DFT results

1. CsMnAs3O9 in R3: r2SCAN maximum local spin moment 4.540 μB
2. HfVSi4 in Amm2: PBEsol V/N 14.5 A^3/atom
3. Os6GeAs in R-3m: PBE (remark: doubtful: it includes the strain energy of another functional's geometry) E_form 0.67 eV per atom
4. rock-salt LuS in Fm-3m: PBEsol V/N 18.7 A^3/atom [observed: volume = 18.85 Å³/atom (diffraction)]
5. TiSi3O8 in C2/m, at the lattice parameters of GeSi3O8: r2SCAN static dielectric constant ε0 20.1
6. CaCdAsI in Pmm2, at the lattice parameters of CaMgAsI: WC (remark: without LO-TO splitting) top zone-centre optical mode 258 1/cm
7. MnCl2 in C2/m: SevenNet-0 (machine-learned potential) (remark: doubtful: it includes the strain energy of another functional's geometry) E_form -1.18 eV per atom [observed: MnCl2 (R-3m): formation enthalpy = -113 kcal/mol, or -1.633 eV/atom (298 K)]
8. rocksalt TiN in Fm-3m, uniaxial [001] strain of -2%: MEAM (force field) lowest zone-center optical phonon frequency (negative if imaginary) 523.7 1/cm
9. HfVO4 in Cmmm: MACE-MPA-0 (machine-learned potential) V/N 11.6 A^3/atom
10. NaAuCl2 in Amm2, P = 2 GPa: LDA density of states within about 0.2 eV of the Fermi energy 0.092 states/eV per atom
11. Sn2GeSi in Pmm2, +1% equibiaxial strain in (001): PBE (remark: doubtful) density of states within about 0.2 eV of the Fermi energy 0.056 states/eV per atom
12. Ti2VPt in Fm-3m: PBEsol theoretical bandgap energy 0.00 eV
13. Sc2Ge2Se5, sheet, under an in-plane biaxial strain of +2%: HSE06 CBM depth below vacuum 4.85 eV
14. BaSrHf2O6 in Fm-3m: PET-OMat-S (machine-learned potential) arithmetic mean of the Voigt and Reuss shear moduli 99.42 GPa, E_VRH 247.1 GPa, elastic constant C11 321.2 GPa, elastic constant C12 79.64 GPa, elastic constant C44 87.26 GPa, Poisson's ratio νH in the Hill approximation 0.243
15. GeScInTe4 in I-4m2: PBEsol V/N 28.9 A^3/atom
16. KTiO3 in P4mm: MACE-MPA-0 (machine-learned potential) V/N 15.6 A^3/atom
17. MgSn4S3Se2 in Cm: PBE0@PBE theoretical bandgap energy 1.01 eV
18. Ca3Ni4Bi8 in Pbam: PBE E_form -0.30 eV per atom
19. Pb2HfZrO6 in R3m, P = 6 GPa: HSE06@PBE theoretical bandgap energy 3.99 eV
20. ZrCl4 in P2/c, P = 8 GPa: LDA (remark: doubtful) directionally averaged hole effective mass (harmonic mean) 1.304 mₑ
21. AuGa3 in Pm-3n: PBE V/N 18.8 A^3/atom
22. MoReS4 in P-6m2: optB88-vdW density of states within about 0.2 eV of the Fermi energy 0.570 states/eV per atom
23. Hf2ZrTiO8 in Cm, -2% equibiaxial strain in (010): PBEsol V/N 12.9 A^3/atom
24. PbSnO2, sheet, in-plane uniaxial ε = +2%, ⊥ shortest lattice translation: PBE (remark: doubtful) directionally averaged hole effective mass (harmonic mean) 4.222 mₑ
25. In2Sc3N5 in R-3m: AM05 theoretical bandgap energy 0.60 eV
26. CdHgZnTe3 in P3m1: PBEsol+D3(BJ) E_form -0.21 eV per atom
27. CuPt-ordered Ga2PAs, +2% equibiaxial strain in (0001): GW (G₀W₀@PBE) theoretical min. direct gap 1.411 eV [observed: GaP0.5As0.5 (alloy, F-43m): smallest direct gap = 2.04 eV (polycrystal, 1e+17 carriers per cm³, 300 K, electroreflectance)]
28. NaHgCrF6 in P42nm: PBE+U maximum local spin moment 2.920 μB
29. Al7Te10 in R32, +1% biaxial strain in the (10-10) plane, other dimensions held: HSE06@PBE theoretical bandgap energy 2.19 eV
30. Si7C4Ge3 in Imm2, +1.5% biaxial strain in the (001) plane: MACE-MPA-0 (machine-learned potential) strain energy per atom 2.738 meV per atom, half-trace of the in-plane stress tensor (compression negative) 2.032 GPa
31. TiMoSi2 in Pmm2: PET-OMat-S (machine-learned potential) bulk modulus K 168 GPa
32. ZrGeO4 in Cmmm: GW (G₀W₀@PBE) theoretical min. direct gap 2.829 eV